Simulation summary

Task: estimate the r2SCAN result for CsNaCdTe2 (space group I-4m2, no. 119).
Answer: mean lattice thermal conductivity at 300 K 0.847 W/(m K), lattice thermal conductivity across the c axis at 300 K 1.042 W/(m K), lattice thermal conductivity along the c axis at 300 K 0.456 W/(m K) and mean lattice thermal conductivity at 300 K with a single isotope of each element 0.850 W/(m K)

Task: estimate the PBEsol result for MgCd3SSe3 (space group R3m, no. 160) (+2% biaxial strain in the (0001) plane, other dimensions held) (remark: without LO-TO splitting).
Answer: highest zone-center phonon 288 cm-1

Q: What does r²SCAN+D4 give for SiS2 (silicon disulfide) (space group P3221, no. 154)?
A: The volume is 21.2 Å³/atom.
In the lab, SiS2 (I-42d) shows a volume of 21.34 Å³/atom (diffraction).

Task: estimate the HISS result for Mn9Co2Pt (space group P-3m1, no. 164) (remark: doubtful: it includes the strain energy of another functional's geometry).
Answer: energy of mixing from Mn3Co and Mn3Pt in the Pm-3m structure 617.1 meV/atom

Task: estimate the rev-vdW-DF2 result for Cs3Rb2AgSb2 (space group R-3m, no. 166).
Answer: electron effective mass 0.17 m_e

Q: What does HSE06 give for MgAuAgIn (space group F-43m, no. 216) (on the lattice of MgIrAgIn)?
A: The calculated band gap is 0.00 eV.

Q: What does PBEsol give for AgAl4 (space group R-3m)?
A: The resistivity from phonons at 300 K (in the basal plane) is 4.835 μΩ cm, the resistivity from phonons at 300 K (along c) is 5.502 μΩ cm, the electron-phonon coupling constant λ is 0.376 and the electrons' mean free path at 300 K is 17.31 nm.

Q: What does PET-OMat-S (machine-learned potential) give for Fe2Pd2Al (space group R-3m, no. 166)?
A: The elastic constant C44 is 53.33 GPa, the Poisson's ratio (Hill average) is 0.344, the longitudinal speed of sound in a polycrystal is 4.967 km/s, the transverse speed of sound in a polycrystal is 2.421 km/s and the elastic Debye temperature is 338.6 K.